Calculated properties

HSE06@PBE gives SnO$_2$ [P3$_2$21, no. 154] a theoretical E$_g$ of 3.3 eV. In experiments on SnO2 (rutile, P42/mnm), the band gap is 3.8 eV (powder, UV-vis-NIR diffuse reflectance).
HSE06@PBE predicts that the (1 0 0) face of ordered Ge$_{0.5}$Si$_{0.5}$O$_2$ [Cmmm, no. 65] (9.2 Å thick film) has a theoretical E$_g$ of 4.2 eV.
PBEsol gives the (1 1 0) face of thortveitite (Sc$_2$Si$_2$O$_7$) [C2/m, no. 12] (15.2 Å thick film) a theoretical E$_g$ of 4.1 eV.
PBEsol gives ZnCdGe2P4 [I-4] a theoretical E$_g$ of 1.0 eV.
PBE predicts that ordered Ba$_{1.5}$Sr$_{0.5}$CaMoO$_6$ [P$\bar{4}$m2, no. 115] has a theoretical E$_g$ of 2.1 eV.
HSE06@PBE gives the (11-20) surface of anti-CdCl2-type Cs2O [R-3m] (6.2 Å film) a theoretical E$_g$ of 2.0 eV. In experiments on Cs2O (R-3m), the band gap is 2.0 eV (n-type).
HSE06@PBE gives theta-Al$_2$O$_3$ a theoretical E$_g$ of 6.3 eV. Measurements on it find a band gap of 7.4 eV (θ).
HSEsol gives Al2PSb [P3m1] a theoretical E$_g$ of 0.9 eV.